First-principles data

We ran RPBE on trigonal Cd₂EuAs₂ in P3̄m1, no. 164 and found that its total magnetic moment per atom is 1.40 μ_B/atom. In experiments on it, the saturation moment per atom is 1.4 μB (trigonal layered, 4 K, magnetometry).
When a 2D sheet of CoCl₂ is calculated with rev-vdW-DF2, the maximum site-projected spin moment is 2.483 μB.
We ran PBE on hexagonal MoTiSiGe in P6̄m2, no. 187 (superlattice with 2/2 periodicity) and found that its ΔE_f is -0.30 eV per atom.
When tetragonal TiNbSr₂O₆ in P4/mmm, no. 123 is calculated with PBE (remark: doubtful: it includes the strain energy of another functional's geometry), the ΔE_f is -2.99 eV per atom.